DFT results

[PBEsol] erlichmanite (OsS2): density = 9.577 g/cm³, mean distance to the nearest neighbour = 2.280 Å, lattice constant a = 5.608 Å, mean distance from the Os site to its 6 nearest neighbours = 2.342 Å [lab value: density 9.52 g/cm³ (erlichmanite, from X-ray cell), a = 5.62 Å (erlichmanite, approximate value)]
[r2SCAN] cubic Rb2Se, -1.5% biaxial strain parallel to (001): density = 3.237 g/cm³, mean distance to the nearest neighbour = 3.466 Å, shortest distance from Rb to its first shell of neighbours = 3.466 Å, longest distance from Rb to its first shell of neighbours = 3.466 Å, strain normal to the (001) plane = 1.213 % [lab value: unstrained Rb2Se (cubic, Fm-3m): density 3.22 g/cm³ (298 K)]
[r2SCAN] tetragonal SnGe4Pb (I-4m2, tetragonal): density = 6.151 g/cm³, mean distance to the nearest neighbour = 2.573 Å, lattice constant a = 4.262 Å, lattice constant c = 18.33 Å, mean distance from the Pb site to its 4 nearest neighbours = 2.703 Å
[PBEsol] trigonal NbVC (P3m1, trigonal): density = 7.042 g/cm³, mean distance to the nearest neighbour = 2.076 Å, lattice constant a = 2.999 Å, lattice constant c = 4.719 Å, mean distance from the V site to its 3 nearest neighbours = 2.030 Å
[r2SCAN] tetragonal NbTaB2 (P4/mmm, tetragonal): density = 10.10 g/cm³, mean distance to the nearest neighbour = 2.299 Å, lattice constant a = 3.251 Å, lattice constant c = 4.597 Å, mean distance from the B site to its 6 nearest neighbours = 2.299 Å
[PBEsol] trigonal GaBP2 (P3m1, trigonal): density = 3.800 g/cm³, mean distance to the nearest neighbour = 2.074 Å, lattice constant a = 3.489 Å, lattice constant c = 5.906 Å, mean distance from the B site to its 4 nearest neighbours = 2.071 Å
[PBEsol] rhombohedral AlCuSe2 (R-3m, rhombohedral): density = 4.753 g/cm³, mean distance to the nearest neighbour = 2.318 Å, lattice constant a = 3.731 Å, lattice constant c = 21.60 Å, mean distance from the Se site to its 4 nearest neighbours = 2.470 Å [lab value: AlCuSe2 (chalcopyrite, I-42d): density 4.7 g/cm³]
[PBEsol] rock-salt LuS (Fm-3m): density = 9.205 g/cm³, mean distance to the nearest neighbour = 2.653 Å, lattice constant a = 5.306 Å, mean distance from the Lu site to its 6 nearest neighbours = 2.653 Å [lab value: a = 5.355 Å (NaCl type, 298 K)]
[r2SCAN] Cs2TiCl6 (Fm-3m), +1.6% biaxial strain in the (001) plane: density = 3.136 g/cm³, mean distance to the nearest neighbour = 2.645 Å, shortest distance from Cl to its first shell of neighbours = 2.350 Å, longest distance from Cl to its first shell of neighbours = 2.360 Å, strain normal to the (001) plane = -1.580 % [lab value: unstrained Cs2TiCl6 (Fm-3m): density 3.28 g/cm³ (298 K)]
[r2SCAN] rhombohedral MoWHfC2 (R3m, rhombohedral): density = 12.67 g/cm³, mean distance to the nearest neighbour = 2.153 Å, lattice constant a = 3.155 Å, lattice constant c = 21.99 Å, mean distance from the Hf site to its 3 nearest neighbours = 2.231 Å
[PBEsol] half-Heusler ScNiBi (F-43m): density = 8.855 g/cm³, mean distance to the nearest neighbour = 2.670 Å, lattice constant a = 6.167 Å, mean distance from the Sc site to its 4 nearest neighbours = 2.670 Å [lab value: a = 6.182 Å (powder XRD)]
[PBEsol] tetragonal W2RhTa (P4/mmm, tetragonal): density = 17.20 g/cm³, mean distance to the nearest neighbour = 2.679 Å, lattice constant a = 3.789 Å, lattice constant c = 4.381 Å, mean distance from the W site to its 12 nearest neighbours = 2.824 Å